{"formula": "CaH4O2BrCl", "sg": "Cm", "xc": "MACE-MPA-0 (machine-learned potential)", "remark": "doubtful", "bulk modulus B [GPa]": 21}
{"formula": "NbO", "sg": "#221", "case": "+3% biaxial strain in the (110) plane", "xc": "HSE06", "remark": "without LO-TO splitting", "highest phonon wavenumber at q = 0 (without LO–TO splitting) [1/cm]": 484}
{"formula": "BSe", "sg": "P-3m1", "xc": "LDA (VWN)", "calculated energy band gap [eV]": 1.71}
{"formula": "Rb3O4F", "sg": "#139", "xc": "GGA-PBEsol", "electronic density of states near the Fermi level (within about 0.2 eV) [states/eV per atom]": 1.362, "polycrystalline shear modulus in the Voigt-Reuss-Hill approximation [GPa]": 10.29, "modulus of elasticity (Hill average) [GPa]": 26.98, "elastic tensor component C11 [GPa]": 40.55, "elastic tensor component C12 [GPa]": 26.78, "elastic tensor component C13 [GPa]": 8.18}
{"formula": "AuSiAs", "sg": "R3m", "case": "+3% uniaxial strain along [11-20]", "xc": "r²SCAN", "length of lattice vector a [Å]": 3.660, "lattice constant c [Å]": 17.63, "theoretical density [g/cm^3]": 7.182, "mean nearest-neighbour distance [Å]": 2.332, "shortest Au–neighbor distance in the first coordination shell [Å]": 2.313, "longest Au bond length in the first coordination shell [Å]": 2.488}
{"formula": "RaPbWO6", "sg": "#149", "xc": "LDA", "remark": "doubtful", "hole effective mass (harmonic mean over directions) [m_0]": 1.949}
{"formula": "MgCd3Se4", "sg": "#215", "xc": "DD-r²SCANH", "calculated energy band gap [eV]": 2.52}
{"formula": "Ba4N2HI", "sg": "R-3m", "xc": "GGA-PBEsol", "remark": "doubtful", "mean electronic dielectric constant ε∞": 6.639, "orientationally averaged refractive index in the long-wavelength limit": 2.577}
{"formula": "CaLiLuIn", "sg": "F-43m", "xc": "HSE06", "bulk modulus B [GPa]": 40}
{"formula": "Hf2ZrS2Te4", "sg": "#12", "xc": "r²SCAN+D3(BJ)", "formation energy [eV per atom]": -1.30}
{"formula": "InGa3Te3S", "sg": "P3m1", "xc": "rVV10", "atomic volume [A^3/atom]": 30.7}
{"formula": "Cu2Sb-type MnAlGe", "sg": "P4/nmm", "xc": "HSE06", "remark": "doubtful; without LO-TO splitting", "highest phonon wavenumber at q = 0 (without LO–TO splitting) [1/cm]": 325}
{"formula": "Al2GaN3", "sg": "#146", "xc": "DD-RSH-CAM", "calculated energy band gap [eV]": 5.50, "experimental value": "Al2GaN3 (alloy, P63mc): band gap = 4.87 eV (film, optical transmittance and reflectance)"}
{"formula": "w-BN", "case": "+2.4% uniaxial strain along [11-20], other dimensions held", "xc": "r²SCAN", "strain energy per atom [meV per atom]": 9.488, "uniaxial stress (+ tensile, − compressive) [GPa]": 21.60}
{"formula": "cubic perovskite SrSiO3", "case": "-0.8% uniaxial strain along [110]", "xc": "PET-MAD-S 1.6 (machine-learned potential)", "mean κ_lat (T = 300 K) [W/m·K]": 16.61, "mean κ_lat of the monoisotopic crystal at T = 300 K [W/m·K]": 16.72}
{"formula": "Cs4TlF5", "sg": "#79", "xc": "r²SCAN+D4", "electron band mass [m_0]": 1.59}